Crystal  Symmetry  Theory  Result  lab value
AlGaLa  C2/m  PBEsol  electrical resistivity at 300 K 65.5 micro-ohm cm  -
GeS  R3̄m  LDA  cell volume per atom 19.9 A^3/atom  GeS (Pnma): volume = 20.48 Å³/atom (diffraction)